{"compound": "InScNP", "space_group": "P3m1", "system": "+0.75% biaxial strain in the (0001) plane", "method": "GLLB-SC", "computed smallest direct gap [eV]": 1.896}
{"compound": "In6PAs5", "space_group": "P3m1", "system": "+1.2% biaxial strain in the (0001) plane", "method": "HSE06", "computed smallest direct gap [eV]": 0.355}
{"compound": "ordered Ge0.5Si0.5O2", "space_group": "C2, no. 5", "system": "under uniaxial strain of +4.5% in the [001] direction, other dimensions fixed", "method": "r2SCAN", "computed smallest direct gap [eV]": 4.992}
{"compound": "NbTaO5", "space_group": "Pmm2, no. 25", "system": "[100]–[001] shear strain: +1.12%", "method": "PBE", "computed smallest direct gap [eV]": 2.516}
{"compound": "GaBPSb", "space_group": "P3m1, no. 156", "method": "HSE06@PBE", "computed smallest direct gap [eV]": 1.609}
{"compound": "GeSi4C5", "space_group": "I-4", "system": "on the lattice of SnSi4C5", "method": "HSE06@PBE", "computed smallest direct gap [eV]": 3.001}
{"compound": "ordered Hf0.75Zr0.25O2", "space_group": "P1, no. 1", "system": "at the lattice parameters of ZrTi3O8", "method": "B3LYP", "computed smallest direct gap [eV]": 6.334}
{"compound": "SrC2N2Te2", "space_group": "C2/c", "method": "GLLB-SC", "computed smallest direct gap [eV]": 3.982}
{"compound": "PZT 50/50", "space_group": "P4mm, no. 99", "system": "ε_[100] = +0.75%, uniaxial", "method": "PBE", "computed smallest direct gap [eV]": 1.917}
{"compound": "Ge2As2Te5", "space_group": "P-3m1", "system": "+1.5% biaxial strain in the (0001) plane", "method": "HSE06@PBE", "remark": "doubtful: the step to a band edge, which was taken from another method's bands, may not hold here", "computed smallest direct gap [eV]": 0.567}
{"compound": "cubic boron arsenide", "measured": "smallest direct gap 4.12 eV (298 K, ellipsometry)", "method": "GW (G₀W₀@PBE)", "computed smallest direct gap [eV]": 4.103}
{"compound": "willemite-II silicon nitride", "measured": "Si3N4 (cubic spinel, Fd-3m): band gap 4.8 eV (powder, soft X-ray absorption and emission spectroscopy)", "method": "rSCAN", "computed smallest direct gap [eV]": 4.934}
{"compound": "HfAl2BaO6", "space_group": "R32, no. 155", "method": "PBEsol", "computed smallest direct gap [eV]": 3.136}
{"compound": "Zn2SSe", "space_group": "P-4m2", "system": "+0.75% biaxial strain in the (001) plane", "method": "HSE06@PBE", "computed smallest direct gap [eV]": 2.670}
{"compound": "Al3N2P", "space_group": "Amm2", "method": "HSE06@PBE", "computed smallest direct gap [eV]": 1.520}
{"compound": "Sn2ZrPb3O9", "space_group": "Cm, no. 8", "system": "at the lattice parameters of Pb3ZrTi2O9", "method": "HSEsol", "computed smallest direct gap [eV]": 3.894}
{"compound": "platinum diselenide", "system": "2D form", "method": "PBEsol", "computed smallest direct gap [eV]": 1.535}
{"compound": "Cs2GeF6", "space_group": "Fm-3m", "method": "HSE06@PBE", "computed smallest direct gap [eV]": 8.300}
{"compound": "tetragonal germanium disulfide", "space_group": "I-42d, no. 122", "method": "GW (G₀W₀@PBE)", "computed smallest direct gap [eV]": 3.893}
{"compound": "Li2TaAsO6", "space_group": "R3", "system": "+2.4% biaxial strain in the (0001) plane", "method": "PW91", "computed smallest direct gap [eV]": 2.957}
{"compound": "HfSSe", "space_group": "P3m1", "system": "+3% shear strain between [0001] and [1-100]", "method": "WC", "computed smallest direct gap [eV]": 1.457}
{"compound": "K2BaS2", "space_group": "P-3m1, no. 164", "system": "at the lattice parameters of BaAg2S2", "method": "PBEsol", "computed smallest direct gap [eV]": 2.338}
{"compound": "lithium indium tungstate", "space_group": "P2, no. 3", "method": "HSE06", "computed smallest direct gap [eV]": 4.600}
{"compound": "strontium fluoride", "space_group": "Pmc2_1, no. 26", "method": "PBEsol", "computed smallest direct gap [eV]": 6.187}
{"compound": "SiCO4", "space_group": "Cmmm", "system": "at 1 GPa", "method": "HSE06@PBE", "computed smallest direct gap [eV]": 4.452}
{"compound": "ZrHfSc4Ba2O12", "space_group": "Pm, no. 6", "method": "r2SCAN", "computed smallest direct gap [eV]": 4.126}
{"compound": "ordered In0.5Al0.5N", "space_group": "P3m1, no. 156", "measured": "In0.5Al0.5N (alloy, wurtzite, P63mc): optical gap 2.56 eV (film, sputtered on sapphire, degenerate n-type 10^20-10^21 cm-3, Burstein-Moss shifted)", "method": "GW (G₀W₀@PBE)", "computed smallest direct gap [eV]": 1.816}
{"compound": "rock-salt barium oxide", "space_group": "Fm-3m, no. 225", "measured": "smallest direct gap 3.98 eV (NaCl type, single crystal, 2 K, direct gap at X point)", "method": "PW91", "computed smallest direct gap [eV]": 2.108}
{"compound": "BaFCl", "space_group": "P4/nmm, no. 129", "system": "(100) plane strained biaxially by -1.5%", "method": "GW (G₀W₀@PBE)", "computed smallest direct gap [eV]": 7.885}
{"compound": "ZrAg2BaTe4", "space_group": "Cmm2, no. 35", "system": "P = 2 GPa", "method": "HSE06@PBE", "computed smallest direct gap [eV]": 2.091}
{"compound": "rutile SnO2", "space_group": "P42/mnm", "measured": "band gap 3.5 eV (approximate)", "method": "PBEsol", "computed smallest direct gap [eV]": 0.579}
{"compound": "spinel zinc silicate", "measured": "Zn2SiO4 (willemite, R-3): band gap 5.4 eV", "method": "r2SCAN", "computed smallest direct gap [eV]": 3.271}